First-principles data

r²SCAN run on Ti3Sn7O20 (Cmmm) finished: ion-clamped dielectric constant (r²SCAN) = 4.79
r²SCAN run on orthorhombic O7Ru2Sr3 (Cmc2_1) finished: mean atomic volume = 13.1 A^3/atom; vs lab value: O7Ru2Sr3 (I4/mmm): volume = 12.96 Å³/atom (diffraction)
r²SCAN run on tetragonal AlSi7Zr16 (I422) finished: mean atomic volume = 19.6 A^3/atom
r2SCAN+rVV10 run on orthorhombic Al4CO4 (Cmc2_1) finished: volumetric mass density = 2.76 g/cm³, signed distance to the hull of all other phases (positive above) = 27 meV/atom, E_coh per atom = 6.32 eV per atom